1. BaAl2O4 (P6322, #182), -1.5% uniaxial strain along [1-100]: PET-MAD-S 1.6+D3(BJ) (machine-learned potential) energy relative to the unstrained cell 1.190 meV/atom, uniaxial stress, positive in tension -1.731 GPa
2. Hf2ZrS2Se4 (C2/m): LDA (remark: doubtful: it includes the strain energy of another functional's geometry) energy of formation -1.4 eV per atom
3. YPtAl (P-62m, #189): r2SCAN (remark: doubtful: the average over energy may be far from the value at the Fermi level itself, and can even change the other way) density of states within about 0.2 eV of the Fermi level 0.580 states/eV per atom
4. Cs3RbCu2P2 (Pm): PBEsol+D3(BJ) volume 28 Å³ per atom
5. Mg5ZnS2Se2Te2 (P1, #1): PET-MAD-S 1.6 (machine-learned potential) bulk modulus 48 GPa
6. K2PbSnAs2 (P3m1, #156): LDA energy of formation -0.4 eV per atom
7. Zn6S5Se (P31m, #157): PET-OMat-S (machine-learned potential) mean lattice thermal conductivity at 300 K 18.42 W/(m K), lattice thermal conductivity across the c axis at 300 K 17.87 W/(m K), lattice thermal conductivity along the c axis at 300 K 19.52 W/(m K), mean lattice thermal conductivity at 300 K with a single isotope of each element 19.45 W/(m K)
8. TeCl3 (Cm, #8), at 2 GPa: HSE06+D3 theoretical band gap 3.7 eV
9. YLuH4S4Cl2 (Pm, #6): r2SCAN static permittivity 7
10. Nb2Mo3 (I4/mmm, #139): r2SCAN (remark: without LO-TO splitting) top optical phonon 259 cm⁻¹
11. NaDyS2 (R-3m, #166): r2SCAN (remark: without LO-TO splitting) top optical phonon 272 cm⁻¹
12. Mo3S3Se2Te (P3m1, #156), +0.8% uniaxial strain along [1-100]: r2SCAN+D3(BJ) (remark: without LO-TO splitting) top optical phonon 452 cm⁻¹
13. Ag2As (P4/nmm): r2SCAN+rVV10 density of states within about 0.2 eV of the Fermi level 0.399 states/eV per atom
14. Hg3SSe2 (P3m1): PBEsol (remark: without LO-TO splitting) top optical phonon 264 cm⁻¹
15. C49 HfSi2: HSE06 theoretical band gap 0.0 eV [observed: band gap = 0 eV (metallic, no gap)]
16. Pd3CuAu2In6 (R-3): LDA (remark: doubtful: it includes the strain energy of another functional's geometry) energy of formation -0.3 eV per atom
17. Mg3ZnO4 (R-3m): PBEsol (remark: without LO-TO splitting) top optical phonon 649 cm⁻¹
18. TiCuAl2 (Fm-3m): LDA density of states within about 0.2 eV of the Fermi level 0.863 states/eV per atom, mean Fermi velocity 2.799 10⁵ m/s
19. Ti2IrRh3Sn2 (C222, #21): HSE06 theoretical band gap 0.0 eV
20. Sc2S2Te (R3m, #160): r2SCAN+rVV10 (remark: without LO-TO splitting) top optical phonon 330 cm⁻¹
21. Co2HfSi2 (I4/mmm, #139), +1.5% biaxial strain in the (100) plane: HSE06 density of states within about 0.2 eV of the Fermi level 0.290 states/eV per atom, energy relative to the unstrained cell 6.783 meV/atom, mean in-plane stress, positive in tension 5.614 GPa
22. Sc2N (P63mc, #186): r2SCAN+D3(BJ)-ATM energy of formation -1.5 eV per atom
23. ZrWCoSi2 (I-4m2, #119), +3% biaxial strain in the (110) plane: r2SCAN net moment 0.5 μB per atom
24. Ba2HfPtO6 (Fm-3m, #225): LDA shear modulus (Hill average) 109.3 GPa, Young's modulus (Hill average) 277.0 GPa, elastic constant C11 401.6 GPa, elastic constant C12 95.85 GPa, elastic constant C44 87.13 GPa
25. rutile GeO2, +4.5% shear strain between [001] and [110]: PET-OMat-S+D3(BJ) (machine-learned potential) (remark: without LO-TO splitting) top optical phonon 803 cm⁻¹ [observed: unstrained GeO2 (rutile, P42/mnm): highest zone-centre phonon = 870 cm⁻¹ (single crystal, nonpolarized backscattering Raman)]
26. Sr2CdTeO6 (Fm-3m, #225): PBEsol mean electron mass 0.24 electron masses
27. CrFePd8Au2 (Fmmm): HISS (remark: not the ground state) net moment 0.7 μB per atom
28. Ir (R-3m, #166): r2SCAN density 22.41 g/cm³, mean distance to the nearest neighbour 2.706 Å, lattice constant a 2.722 Å, lattice constant c 19.98 Å, mean distance from the Ir site to its 12 nearest neighbours 2.721 Å [observed: Ir (cubic, Fm-3m): density = 22.5 g/cm³]
29. Ga4Al2N4SbP (Cm, #8), +3% biaxial strain in the (100) plane, other dimensions held: PBEsol (remark: without LO-TO splitting) top optical phonon 584 cm⁻¹
30. InAl4N5 (R3m): PBEsol energy of formation -1.1 eV per atom
31. HfTi2N2 (C2/m, #12): PBEsol volume 12 Å³ per atom
32. GaAl7As8 (P3m1, #156): PET-OMAD-S (machine-learned potential) mean lattice thermal conductivity at 300 K 33.79 W/(m K), lattice thermal conductivity across the c axis at 300 K 38.17 W/(m K), lattice thermal conductivity along the c axis at 300 K 25.01 W/(m K), mean lattice thermal conductivity at 300 K with a single isotope of each element 33.92 W/(m K)